We ran GGA-PBEsol on calcite-type NNaO3 (+0.75% biaxial strain in the (0001) plane) and found that its strain energy is 0.123 meV atom⁻¹ and its average in-plane normal stress (+ tensile, − compressive) is 0.474 GPa.

We ran PBE+D4 on MgCd4Se3Te2 (space group R3m) and found that its calculated minimum direct band gap is 0.409 eV.

We ran DFT-LDA on AlLi2SbZn2 (space group R3m) (+1% uniaxial strain along [0001]) and found that its DOS within ~0.2 eV of EF is 0.272 states/eV per atom, its strain energy is 0.340 meV atom⁻¹ and its applied uniaxial stress (σ > 0 for tension) is 0.859 GPa.

When Fe3Se4 (space group C2/m) (-0.8% biaxial strain in the (010) plane) is calculated with GGA-PBEsol, the lattice constant a is 11.79 angstrom, the length of lattice vector b is 3.446 angstrom, the c lattice constant is 5.895 angstrom, the density is 7.506 g/cc, the mean nearest-neighbor separation is 2.349 angstrom and the shortest bond length from Se to its first coordination sphere is 2.323 angstrom. As measured, Fe3Se4 (C2/m) has b = 3.54 Å (diffraction, on the paper's own axes). As measured, unstrained Fe3Se4 (monoclinic, pseudo NiAs type, C2/m) has a density of 6.52 g/cm³ (powder, 293 K, X-ray density from cell, neutron diffraction).

When B4Sb2AsP (space group P-42m) is calculated with DFT-LDA, the orientationally averaged effective hole mass (harmonic average) is 0.265 m_0.

When W2Se3Te (space group P3m1) is calculated with r2SCAN+rVV10 (remark: doubtful: it includes the strain energy of another functional's geometry), the heat of formation is -0.44 eV/atom.

We ran rev-vdW-DF2 on BN2Sc (space group C2/m) and found that its density is 3.782 g/cc, its mean nearest-neighbor separation is 1.651 angstrom, its lattice constant a is 11.18 angstrom, its length of lattice vector b is 2.696 angstrom, its c lattice constant is 5.428 angstrom and its ∠(a, c) of the conventional cell is 116.0 deg.

When CSi3 (space group R3m) (-3% uniaxial strain along [0001]) is calculated with GFN1-xTB (tight binding) (remark: doubtful: it relaxed to a cell whose proportions differ from the given one's by over 8%), the lowest ω_opt(Γ) (< 0 if imaginary) is 121.4 1/cm.

We ran r2SCAN+rVV10 on As4SSb2Te8 (space group C2/m) and found that its mean distance between the arsenic site and the 6 closest atoms is 2.863 angstrom.

When AuCu2Ni6Sn3 (space group Immm) is calculated with MACE-MPA-0 (machine-learned potential), the Hill shear modulus is 32.32 GPa, the modulus of elasticity (Hill average) is 90.50 GPa, the VRH Poisson's ratio is 0.400, the polycrystalline longitudinal elastic wave velocity vl is 4.340 km s⁻¹, the polycrystalline shear wave velocity is 1.770 km s⁻¹ and the θD^el is 248.4 K.

We ran GGA-PBE on a 2D slab of GeSSe and found that its mean in-plane stiffness (2D Young's modulus) is 73.92 N/m.

When GaMg3N (space group Pm-3m) is calculated with r²SCAN, the DOS within ~0.2 eV of EF is 0.275 states/eV per atom, the Hill shear modulus is 60.56 GPa, the modulus of elasticity (Hill average) is 146.4 GPa, the elastic stiffness constant C11 is 147.4 GPa, the elastic stiffness constant C12 is 52.07 GPa and the elastic stiffness constant C44 is 71.09 GPa.

When AlMnNi (space group P6_3/mmc) (-1% uniaxial strain along [1-100]) is calculated with revPBE, the DOS within ~0.2 eV of EF is 0.648 states/eV per atom, the spin polarization near the Fermi level is -44.41 % and the highest spin moment of any atom is 2.993 μB.

When anatase-type SnO2 (space group I41/amd) (+2% uniaxial strain along [001]) is calculated with DFT-LDA, the atomic volume is 13.6 Å^3/atom. In experiments on unstrained SnO2 (P42/mnm), the volume is 11.92 Å³/atom (diffraction).

We ran r2SCAN+D3(BJ) on O2SnZn (space group P4mm) and found that its atomic volume is 16.8 Å^3/atom.

We ran GGA-PBE on YSc2InN4 (space group I-4m2) (-1% biaxial strain in the (001) plane) and found that its atomic volume is 12.6 Å^3/atom.